S (sulfur) in C222_1, no. 20 | PBEsol+D3(BJ) | volume 22 Å³ per atom [measured: S (Fddd): volume = 25.78 Å³/atom (diffraction)]
cubic aluminum phosphide | DFT-PBEsol | volume 20 Å³ per atom
Nb11Cu in Immm, no. 71 | hybrid DFT (HSE06) | volume 17 Å³ per atom
CaO2 (calcium peroxide) in Immm, no. 71 | HISS | volume 13 Å³ per atom
SiC (silicon carbide) in P3m1, no. 156 | hybrid DFT (HSE06) | volume 10 Å³ per atom [measured: SiC (27-layer polytype, R3m): volume = 10.34 Å³/atom (diffraction)]
CuAuAg4 in C2/m, no. 12 | EAM (force field) | volume 16 Å³ per atom
Mg2YRu2 in I4/mmm | hybrid DFT (HSE06) | volume 20 Å³ per atom
Ta4InGeN2 in P-6m2, no. 187 | DFT (r2SCAN) | volume 15 Å³ per atom
ScGaAl2N4 in P4mm, no. 99, under 2 GPa pressure | PET-MAD-S 1.6 (machine-learned potential) | volume 9 Å³ per atom
Cd4SrO5 in I4/m | AM05 | volume 14 Å³ per atom
Nb5Ag in Cmmm, no. 65 | HSEsol | volume 17 Å³ per atom
TiNbNi2Zn2 in P-3m1, -2% uniaxial strain along [1-100] | DFT-PBEsol | volume 13 Å³ per atom
SrZn2 in P6/mmm, no. 191 | BEEF-vdW | volume 26 Å³ per atom [measured: SrZn2 (Imma): volume = 24.28 Å³/atom (diffraction)]
Ag3SO4F in P-43m, no. 215, -1% uniaxial deformation along [110] | SevenNet-l3i5 (machine-learned potential) | volume 15 Å³ per atom
Al7P6As in R3m, no. 160 | PET-MAD-S 1.6 (machine-learned potential) | volume 21 Å³ per atom
LaAu5Zn in I-4m2, no. 119 | PET-OMat-S (machine-learned potential) | volume 20 Å³ per atom